Computed values

In the lab, LaMn2Si2 (I4/mmm) shows an ordered moment of 2.74 μB (for Mn, 4.2 K, neutron powder diffraction) and a saturation moment per atom of 0.616 μB (ThCr2Si2 type, powder, 4.2 K, at 20 kOe, Faraday method). Calculations on LaMn2Si2 (I4/mmm, No. 139) with DFT (r2SCAN) yield a largest atomic moment of 3.54 μB, a magnetisation of 0.00 T, a size of the spin polarisation at Fermi level of 0.00 % and a lead of parallel spins over the best other order of -127 meV per magnetic atom.
With r²SCAN+U, we obtain for Na6FeO4 (Cmc21) (remark: the magnetic order is undecided) a largest atomic moment of 3.22 μB, a magnetisation of 0.32 T and a lead of parallel spins over the best other order of -1 meV per magnetic atom.
Calculations on Tb10In3Bi3 (P-62m, No. 189) with r²SCAN+rVV10 (remark: 4f moments left out; the magnetic order is undecided) yield a largest atomic moment of 0.08 μB, a magnetisation of 0.02 T, a size of the spin polarisation at Fermi level of 18 % and a lead of parallel spins over the best other order of 1 meV per magnetic atom.
With DFT (r2SCAN), we obtain for GdAuTe2 (C2/m) a largest atomic moment of 7.03 μB, a magnetisation of 0.00 T and a lead of parallel spins over the best other order of -2 meV per magnetic atom.
With r²SCAN+U+rVV10, we obtain for SrMnCl4 (P2/c, No. 13) a largest atomic moment of 4.45 μB, a magnetisation of 0.00 T and a lead of parallel spins over the best other order of -2 meV per magnetic atom.
With DFT (r2SCAN), we obtain for WFe (Pm-3m) a largest atomic moment of 2.27 μB, a magnetisation of 0.83 T, a size of the spin polarisation at Fermi level of 35 % and a lead of parallel spins over the best other order of 13 meV per magnetic atom.
Calculations on ZrV2O6 (Cm, No. 8) with HSEsol (remark: the magnetic order is undecided) yield a largest atomic moment of 0.75 μB, a magnetisation of 0.24 T and a lead of parallel spins over the best other order of 1 meV per magnetic atom.
Calculations on MgMn2(PO4)2 (P-1, No. 2) with r²SCAN+U yield a largest atomic moment of 4.21 μB, a magnetisation of 0.00 T and a lead of parallel spins over the best other order of -4 meV per magnetic atom.